formula & space group & system & functional & remark & atomic volume [Å^3/atom] & experimental value \\
\hline
Au4MnTe4 & I-42m & - & SevenNet-0 (machine-learned potential) & doubtful: it relaxed to a cell whose proportions differ from the given one's by over 8% & 27.8 & - \\
C18H16Se2 & P2_1/c & - & SevenNet-l3i5+D3(BJ) (machine-learned potential) & - & 10.3 & - \\
SiTe2 & I-42d & at 6 GPa & CHGNet 0.3.0 (machine-learned potential) & - & 27.1 & - \\
ordered EuMg0.5Zn0.5Al3 & C222 & under biaxial strain of -1.5% in the (100) plane & HISS & - & 21.4 & - \\
CaF2-type PtAl2 & - & - & r2SCAN & - & 17.1 & volume 17.20 Å³/atom (diffraction) \\
CuAlSSe & I212121 & - & r2SCAN & - & 19.9 & - \\
C12H4F4I2O2 & P-1 & - & rVV10 & - & 13.5 & volume 14.75 Å³/atom (296 K, diffraction) \\
GdSH & P-6m2 & - & SCAN+rVV10 & - & 15.4 & - \\